tetragonal MoSiC$_{2}$ (P$\bar{4}$m2), neutral Si-on-Mo antisite (SiMo), cell size N$_{atoms}$ = 32 by GGA-PBEsol → density of states within about 0.4 eV of the Fermi energy 0.599 states/eV per atom
β-molybdenum disilicide (P6$_{2}$22), Ta-on-Mo substitution (TaMo), sublattice concentration 1/9 by GGA-PBE → unit cell dimension a 4.644 Å, lattice parameter c 6.588 Å, average bond length at the dopant site (10 nearest neighbors) 2.652 Å, atomic volume change ΔΩ/Ω$_{0}$ 0.922 %
ilmenite-type LiNbO3 (R-3), (0001) surface, 9.5 Å film by GGA-PBEsol → ionization energy 6.78 eV
PtCdPb (F-43m), (110) surface, 11.5 Å film by GGA-PBE → density of states within about 0.2 eV of the Fermi energy 0.505 states/eV per atom
protactinium dicarbide, (001) surface slab, approx. thickness 9 Å, Si instead of the outermost C by GGA-PBEsol (remark: doubtful) → density of states within about 0.2 eV of the Fermi energy 0.492 states/eV per atom
alpha-thorium(110), t$_{film}$ = 5.3 Å by r²SCAN → density of states within about 0.2 eV of the Fermi energy 1.835 states/eV per atom
Ti3Se4Te2 (P-3m1), As substituting for Te, 1 in 8 by MACE-MPA-0 (machine-learned potential) (remark: doubtful: it includes the strain energy of another functional's geometry) → substitution energy E$_{sub}$ 0.57 eV
hexagonal gallium(II) selenide(10$\bar{1}$0) (P6$_{3}$/mmc), t$_{film}$ = 13.0 Å by revPBE+D3(BJ) → density of states within about 0.2 eV of the Fermi energy 0.357 states/eV per atom
orthorhombic tungsten molybdenum telluride (WMo$_{3}$Te$_{8}$) (Imm2), neutral missing Te atom (VTe) (site 4 of 4), cell size N$_{atoms}$ = 24 by HSE06@PBE → calculated largest energy gap near the Fermi level 0.712 eV, calculated occupied-unoccupied gap 0.712 eV
Pd4TeSeS6 (P1) by PET-MAD-S 1.6 (machine-learned potential) → compression modulus 35 GPa
NaAg2 (Fd-3m), neutral H interstitial, 24-atom cell by DFT-LDA → density of states within about 0.4 eV of the Fermi energy 0.261 states/eV per atom
tetragonal sodium aluminum germanide (NaAlGe) (P4/nmm), (100) surface, t$_{film}$ = 4.2 Å by r²SCAN → electron affinity (EA) 2.88 eV
alpha-molybdenum ditelluride, freestanding sheet, 2-layer slab by rev-vdW-DF2 → calculated smallest valence-to-conduction band gap at the same k-point 1.065 eV; vs expt.: bulk MoTe2 (P63/mmc): smallest direct gap = 1.03 eV (room-temperature photoluminescence)
GeBiSbTe4 (R3m) by TPSS (remark: doubtful: it includes the strain energy of another functional's geometry) → ΔH$_{f}$ -0.16 eV per atom
orthorhombic copper(II) sulfate (Cmcm) by GGA-PBEsol → volume 11.0 Å^3/atom; vs expt.: CuSO4 (Pnma): volume = 11.27 Å³/atom (100 K, diffraction)
monoclinic GaIn$_{5}$P$_{2}$As$_{4}$ (Pm), Sn-on-In substitution (SnIn) (site 3 of 5), sublattice concentration 1/10 by GGA-PBE → unit cell dimension a 7.440 Å, unit cell dimension b 4.284 Å, lattice parameter c 10.48 Å, average bond length at the dopant site (4 nearest neighbors) 2.667 Å, atomic volume change ΔΩ/Ω$_{0}$ 1.112 %